SbNOF6 (R3) / r²SCAN / crystal density: 3.50 g cm⁻³ / crystal binding energy relative to isolated atoms: 3.58 eV/atom
CsMgNbO₄ (No. 216) / GW (G0W0 from r2SCAN) / calculated bandgap energy: 6.57 eV
AuCsS (No. 63) / r2SCAN+rVV10 / crystal density: 6.21 g cm⁻³ / ΔE vs. competing phases: -37 meV per atom / crystal binding energy relative to isolated atoms: 3.45 eV/atom
AuCs₂F₆K (No. 123), gap: HSE06, wavelength: 589, thickness: 500 / r2SCAN+rVV10 with independent particles and HSE06's gap, where absorption reaches 1 per μm (remark: by direct transitions alone, 4.34 eV above the indirect gap) / photon energy at which the absorption coefficient reaches 1 μm⁻¹: 6.64 eV
Bi₂O₃Se₂Sr₂ (No. 5) / DD-r2SCANH with spin-orbit coupling / DD-r2SCANH minimum direct gap minus fundamental gap: 0.06 eV
B2 IrLu (No. 221), element: H / the filling of voids (a learned potential's choice of filling) / hydrogen atoms accommodated per host formula unit: 3
beta-niobium oxynitride / r2SCANh / average volume per atom: 10.6 Å³ per atom [measured: volume = 10.65 Å³/atom (diffraction)]
H₆TiV₂ (No. 71) / r²SCAN / enthalpy of formation: -0.36 eV/atom
HgIn₃Na₂ (No. 156) / r²SCAN / magnetic moment per atom: 0.00 Bohr magnetons per atom
La₂Mn₆O₉ (No. 148) / r2SCAN+U / magnetic moment per atom: 0.00 Bohr magnetons per atom
Li3TaS4 (Pmn21) / r²SCAN / crystal density: 3.80 g cm⁻³ / ΔE vs. competing phases: 83 meV per atom / crystal binding energy relative to isolated atoms: 4.37 eV/atom
IrOsTa (No. 62) / PBE / enthalpy of formation: -0.42 eV/atom